CuCd(SeO3)2 (space group #14) by vdW-DF-cx (remark: in its own antiferromagnetic order) -> net moment 0.0 μB per atom
chlorargyrite (silver(I) chloride), at the r2SCAN geometry by CAM-B3LYP -> computed least direct gap 7.54 eV [measured: smallest direct gap = 5.15 eV]
hexagonal Sc3In (space group #194) by rev-vdW-DF2 -> volume 23 Å³ per atom [measured: volume = 23.13 Å³/atom (diffraction)]
Y2Mo4O15 (space group #14) by r2SCANh -> lattice constant a 6.808 Å, lattice constant b 9.582 Å, lattice constant c 10.571 Å, cell angle β 105.28 degrees [measured: a = 6.811, b = 9.583, c = 10.512 Å (monoclinic, single crystal, 293 K, single-crystal X-ray diffraction, on the paper's own axes)]